HSE06 hybrid DFT run on Ta4NiAl (space group No. 97) finished: volume = 16 Å³/atom
PET-OMat-S (machine-learned potential) run on HfCuNi3Zn (space group No. 160) finished: volume = 13 Å³/atom
r2SCAN meta-GGA run on SrSnO3 (space group No. 221), at a pressure of 10 GPa finished: volume = 13 Å³/atom; vs lab value: SrSnO3 (Pnma) at ambient pressure: volume = 13.07 Å³/atom (diffraction)
PET-OMat-S (machine-learned potential) run on NbRu4Zn2Ge (space group No. 123) finished: volume = 14 Å³/atom
DFT (PBEsol) run on Zn2SnPbSb4 (space group No. 82) finished: volume = 32 Å³/atom
HSEsol run on LaZrCo2Ge2 (space group No. 164) finished: volume = 18 Å³/atom
r²SCAN+D3(BJ)-ATM run on In3GaAl2N6 (space group No. 156) finished: volume = 13 Å³/atom
DFT (PBEsol) run on BaLa2Pt3Sn3 (space group No. 155) finished: volume = 25 Å³/atom
r2SCAN meta-GGA run on Hf3VC4 (space group I4/mmm) finished: volume = 12 Å³/atom
r2SCAN meta-GGA run on Ba2AgCuTe2F2 (space group No. 115), at a pressure of 3 GPa finished: volume = 23 Å³/atom
vdW-DF3-opt2 run on BaLaTeS (space group No. 12) finished: volume = 32 Å³/atom
SOGGA run on SnSiC (space group No. 164), uniaxially strained by +3% along [1-100] finished: volume = 18 Å³/atom
BEEF-vdW run on K2LiScI6 (space group I4/m) finished: volume = 40 Å³/atom
r2SCAN meta-GGA run on Al4NP2As (space group No. 160) finished: volume = 18 Å³/atom
r2SCAN meta-GGA run on ScPd2Ag (space group P4/mmm) finished: volume = 16 Å³/atom
DFT (PBEsol) run on MgGa2HfO6 (space group R3) finished: volume = 11 Å³/atom
DFT (PBEsol) run on SrZnCdF6 (space group No. 149) finished: volume = 15 Å³/atom
DFT (PBEsol) run on LiZnSeCl (space group No. 160) finished: volume = 22 Å³/atom
DFT (PBEsol) run on RbBTiO4 (space group No. 216) finished: volume = 15 Å³/atom
DFT-LDA run on CuCd2GaS4 (space group I-4) finished: volume = 21 Å³/atom
rMS-RPBEl run on Nb2W (space group No. 139) finished: volume = 17 Å³/atom
BLYP run on Mg5SSe4 (space group No. 139), ε_biax = +1.5% in the (001) plane finished: volume = 22 Å³/atom
r2SCAN meta-GGA run on SrPbF6 (space group R-3) finished: volume = 14 Å³/atom; vs lab value: SrPbF6 (P42/mmc): volume = 15.20 Å³/atom (diffraction)
HSE06 hybrid DFT run on Co3Ge (space group No. 221) finished: volume = 12 Å³/atom